{"compound": "intermetallic Zr₆MnSn₂", "space_group": "P6̄2m", "method": "HSE06", "volume [Å^3/atom]": 21.4}
{"compound": "Ta2W3", "space_group": "R-3m", "method": "PET-OMat-S (machine-learned potential)", "volume [Å^3/atom]": 16.9}
{"compound": "H₄Li₄O₃S", "space_group": "Pm", "method": "AM05", "volume [Å^3/atom]": 9.7}
{"compound": "intermetallic WRu", "space_group": "Pmma", "method": "PET-OMAD-S (machine-learned potential)", "volume [Å^3/atom]": 14.5}
{"compound": "wurtzite InN", "space_group": "P6₃mc", "method": "PET-OMat-S (machine-learned potential)", "volume [Å^3/atom]": 16.1, "experiment": "volume = 15.39 Å³/atom (diffraction)"}
{"compound": "AgCuS", "space_group": "Pnma", "method": "PET-OMat-S (machine-learned potential)", "volume [Å^3/atom]": 18.2, "experiment": "AgCuS (Pmc21): volume = 17.63 Å³/atom (120 K, diffraction)"}
{"compound": "AgBa₂O₆Sb", "space_group": "I4/m", "method": "PBEsol", "volume [Å^3/atom]": 14.4}
{"compound": "LaCu₂InO₄ (lanthanum copper indium oxide)", "space_group": "P3̄m1", "method": "PBEsol", "volume [Å^3/atom]": 15.9}